Computed values

Formula & Symmetry & Case & Method & Remark & Result & lab value \\
\hline
In$_{4}$Pt$_{3}$ & Cmmm, orthorhombic & - & DFT (PBEsol) & - & formation enthalpy -0.42 eV/atom & - \\
HfGa$_{2}$MgO$_{6}$ & R3, rhombohedral & - & r2SCAN+D3(BJ) & - & static dielectric constant ε$_{0}$ 14.6 & - \\
Rh3As2 & P-4m2 & - & r2SCAN meta-GGA & - & cell parameter a 3.465 Å; lattice parameter c 6.433 Å; ρ$_{calc}$ 9.861 g/cm3; mean NN distance 2.404 Å; As–neighbour distance averaged over the 7 closest atoms 2.488 Å & - \\
Zr3GaN & Cmcm & - & DFT (PBEsol) & - & Θ$_{D}$ (elastic) 467.1 K & - \\
SnGe7C4 & P3m1 & - & PET-MAD-S 1.6 (machine-learned potential) & - & bulk modulus K 114 GPa & - \\
W2NbSb & P42/mmc & - & r2SCAN meta-GGA & - & DOS near E$_{F}$ (about ±0.2 eV) 0.493 states/eV per atom & - \\
Mn$_{2}$NbHf & P4/mmm, tetragonal & - & r2SCAN+rVV10 & - & magnetic moment 0.14 μB per atom & - \\
Ga$_{3}$In$_{3}$Sb$_{5}$As & P3m1, trigonal & - & r2SCAN meta-GGA & - & calculated electronic band gap 0.00 eV & - \\
Heusler SnPd$_{2}$Sc & Fm-3m, cubic & - & DFT (PBEsol) & - & DOS near E$_{F}$ (about ±0.2 eV) 0.472 states/eV per atom; Fermi-surface average of v$_{F}$ 4.991 10⁵ m/s; direction-averaged Drude plasma frequency 4.363 eV; ⟨ρλ⟩ (orientational average) 14.13 10⁻¹⁶ Ω m² & - \\
AgCoSc$_{2}$ & P4/mmm, tetragonal & pressure: 6 GPa & MS-PBEl & - & mean atomic volume 17.0 A^3/atom & - \\
monoclinic Ga$_{2}$Se$_{3}$ & - & under biaxial strain of +3% in the (010) plane & DFT (PBEsol) & doubtful & average high-frequency dielectric constant 8.345; directionally averaged long-wavelength refractive index 2.889 & unstrained Ga2Se3 (F-43m): refractive index 2.7 (Wemple-DiDomenico fit to the index from reflectance below the gap); unstrained Ga2Se3 (phase not stated): electronic permittivity 8.9 \\
2H-TaSe$_{2}$ & P6$_{3}$/mmc, hexagonal & - & rVV10 & - & min. optical phonon freq. at Γ (imag. as negative) 15.99 cm-1 & - \\
Sn$_{3}$ZnRu$_{4}$La$_{2}$ & P-4m2, tetragonal & - & r2SCAN meta-GGA & - & DOS near E$_{F}$ (about ±0.2 eV) 0.439 states/eV per atom & - \\
LiSb$_{3}$O$_{4}$I$_{2}$ & Amm2, orthorhombic & - & AK13 & - & CBM effective mass 0.53 m0 & - \\
Al$_{2}$WTi$_{3}$ & P4/mmm, tetragonal & - & BLYP & - & formation enthalpy -0.31 eV/atom & - \\
VMgI$_{4}$ & R-3m, rhombohedral & +3.6% [11-20] uniaxial strain, lateral dimensions fixed & r2SCAN+rVV10 & - & calculated electronic band gap 2.09 eV & - \\
HgZnAg$_{8}$Sr$_{2}$ & P-6m2, hexagonal & - & PET-MAD-S 1.6 (machine-learned potential) & - & min. optical phonon freq. at Γ (imag. as negative) 40.08 cm-1 & - \\
PbFeF$_{6}$ & R-3, rhombohedral & - & PBEsol+DMFT & - & largest local d moment surviving at long times in the paramagnet 4.440 μ_B; maximum equal-time d-shell moment 4.508 μ_B & - \\
InAlPSb & Pmm2 & - & r2SCAN meta-GGA & - & calculated lowest direct bandgap 0.645 eV & - \\
chalcopyrite InCuS$_{2}$ & - & under biaxial strain of +1.5% in the (001) plane & r2SCAN meta-GGA & - & min. optical phonon freq. at Γ (imag. as negative) 71.75 cm-1; average lattice thermal conductivity at room temperature 8.212 W/(m·K); basal-plane (⊥ c) lattice thermal conductivity at room temperature 8.195 W/(m·K); phonon thermal conductivity along the c-axis at room temperature 8.248 W/(m·K); average κ$_{L}$ at room temperature (isotopically pure) 8.243 W/(m·K) & unstrained InCuS2 (chalcopyrite, I-42d): thermal conductivity 0.037 W/(cm K) \\
Bi2TeS3 & P1 & - & DFT (PBEsol) & doubtful & average high-frequency dielectric constant 14.27; directionally averaged long-wavelength refractive index 3.778 & - \\
Ni$_{3}$Cu$_{2}$La & P6/mmm, hexagonal & - & DFT (PBEsol) & - & min. optical phonon freq. at Γ (imag. as negative) 53.25 cm-1 & - \\
Ag$_{2}$LaSi$_{2}$ & I4/mmm, tetragonal & - & SevenNet-l3i5 (machine-learned potential) & - & mean atomic volume 20.0 A^3/atom & volume 19.63 Å³/atom (diffraction) \\
AgMgCa$_{4}$ & P4/mmm, tetragonal & - & DFT-LDA & - & formation enthalpy -0.14 eV/atom & - \\
InPdSb & Fmmm, orthorhombic & - & PBEsol+DMFT & - & largest local d moment surviving at long times in the paramagnet 0.014 μ_B; maximum equal-time d-shell moment 0.695 μ_B; effective mass enhancement 1.007 & - \\
BaSbSi & P-6m2 & - & DFT (PBEsol) & without LO-TO splitting & highest optical phonon frequency at Γ 207 cm-1 & - \\
Ta$_{3}$B$_{4}$ & Immm, orthorhombic & - & vdW-DF-cx & - & formation enthalpy -0.81 eV/atom & - \\
PdBaH$_{2}$ & R-3m, rhombohedral & - & vdW-DF-cx & - & formation enthalpy -0.54 eV/atom & - \\
Mg$_{2}$CdSTe$_{2}$ & C222, orthorhombic & - & HSE06 hybrid DFT & - & calculated lowest direct bandgap 1.435 eV & - \\
Ga$_{7}$PAs$_{6}$ & I-4m2, tetragonal & constrained to the Ga$_{7}$PSb$_{6}$ lattice & r2SCAN meta-GGA & - & min. optical phonon freq. at Γ (imag. as negative) 43.08 cm-1 & - \\
PtRbO$_{6}$Cl & P312, trigonal & - & HSE06 hybrid DFT & - & calculated lowest direct bandgap 3.580 eV & - \\
SnCu$_{2}$MnTe$_{3}$Se & Cm, monoclinic & - & SevenNet-0 (machine-learned potential) & without LO-TO splitting & highest optical phonon frequency at Γ 201 cm-1 & - \\